| crystal | symmetry | system | measured | functional | remark | result |
|---|---|---|---|---|---|---|
| CaCo2PSi | I4mm, tetragonal | - | - | optB88-vdW | - | density of states within about 0.2 eV of the Fermi level 0.699 states/eV per atom |
| AsPdSc | F-43m, cubic | - | - | PBEsol | - | volume 18.5 Å³ per atom |
| B4PAsSb2 | R3m | -0.5% uniaxial strain along [11-20] | - | LDA | - | energy relative to the unstrained cell 0.316 meV/atom; uniaxial stress, positive in tension -1.310 GPa |
| Ca2HgF6 | Immm | +1.2% biaxial strain in the (001) plane | - | r2SCAN | - | longest distance from F to its first shell of neighbours 2.839 Å; strain normal to the (001) plane -1.225 % |
| CdCu2S3SnTe | Cm, monoclinic | - | - | PET-OMat-S (machine-learned potential) | - | shear modulus (Hill average) 21.79 GPa; Young's modulus (Hill average) 57.88 GPa; highest zone-centre vibration of the computed cell 302.9 cm⁻¹; energy of mixing from Cu2CdSnTe4 and Cu2CdSnS4 in the I-42m structure 23.86 meV/atom; Poisson's ratio (Hill average) 0.328; longitudinal speed of sound in a polycrystal 4.096 km/s |
| α-IrV | Cmmm, orthorhombic | -0.5% uniaxial strain along [100] | unstrained IrV (Cmmm): volume = 13.67 Å³/atom (diffraction) | SG4 | - | volume 13.4 Å³ per atom |
| B2CaO6Y | R-3, rhombohedral | - | - | PBEsol | doubtful: the average over energy may be far from the value at the Fermi level itself, and can even change the other way | density of states within about 0.2 eV of the Fermi level 0.703 states/eV per atom |
| CMgNiRh2 | P4/mmm, tetragonal | - | - | WC | - | density of states within about 0.2 eV of the Fermi level 0.278 states/eV per atom |
| Al5TiY4 | P4/mmm, tetragonal | - | - | PBEsol+SOC | - | magnetic moment 0.07 μB per atom |
| Cu2NiW | Pmmm, orthorhombic | on the lattice of WPt2Ni | - | r2SCAN | - | density of states within about 0.2 eV of the Fermi level 0.798 states/eV per atom; mean Fermi velocity 2.995 10⁵ m/s; Drude plasma energy (mean over directions) 4.635 eV; resistivity times mean free path, ρλ (mean over directions) 10.09 10⁻¹⁶ Ω m² |
| TiNb4AlC2 | P-6m2 | - | - | r2SCAN | - | volume 14.9 Å³ per atom |
| Co2Pt2NiAl | P4mm | - | - | MACE-MPA-0 (machine-learned potential) | without LO-TO splitting | highest zone-center phonon 258 cm⁻¹ |
| Mo2WMn6Pt3 | C2/m | - | - | PBEsol | - | energy of mixing from MoMn2Pt and WMn2Pt in the P4/mmm structure -0.023 meV/atom; Poisson's ratio (Hill average) 0.269; longitudinal speed of sound in a polycrystal 5.830 km/s; transverse speed of sound in a polycrystal 3.279 km/s; elastic Debye temperature 463.4 K |
| SrCaPt3Zn | R3m | +0.75% uniaxial strain along [1-100] | - | PBEsol | - | lowest optical phonon at the zone centre (negative if imaginary) 75.69 cm⁻¹ |
| lanthanum sesquioxide | P42/mcm, tetragonal | - | La2O3 (P-3m1): static permittivity = 30 (approximate) | r2SCAN | - | static dielectric constant 19.5 |
| BaLaBS4 | C2/m | - | - | WC | - | electron effective mass 0.80 electron masses |
| HfZrSn | I4mm | - | - | PBEsol | - | volume 21.5 Å³ per atom |
| HfSiTi | I4/mmm, tetragonal | - | - | r²SCAN+SOC | - | density of states within about 0.2 eV of the Fermi level 0.827 states/eV per atom; energy relative to the P-62m structure 39.84 meV/atom |
| FeRuSnZr | F-43m, cubic | +1.6% uniaxial strain along [110] | - | r²SCAN+rVV10 | - | energy relative to the unstrained cell 3.528 meV/atom; uniaxial stress, positive in tension 4.460 GPa |
| AsCMoTi | P63mc, hexagonal | - | - | r²SCAN+SOC | - | formation energy -0.67 eV per atom |
| potassium hexafluorotantalate(V) | Fm-3m, cubic | on the lattice of RbTaF6 | - | PBEsol | - | lowest optical phonon at the zone centre (negative if imaginary) 36.64 cm⁻¹; mean electronic relative permittivity 1.668; long-wavelength refractive index (mean over directions) 1.292; birefringence (extraordinary less ordinary index) 0.000 |
| Cs4SeTe | P4/mmm, tetragonal | - | - | mTASK | doubtful | hole mass (harmonic mean over directions) 2.891 m_e |
| AsIn5P3Sb | Cm, monoclinic | +2.25% biaxial strain in the (001) plane | - | GW (G₀W₀@HSE06) | - | computed band gap 0.57 eV |
| Cd4Hg2S4SeTe | P1, triclinic | +1.5% biaxial strain in the (001) plane | - | r2SCAN | - | energy relative to the unstrained cell 3.127 meV/atom; mean in-plane stress, positive in tension 1.208 GPa |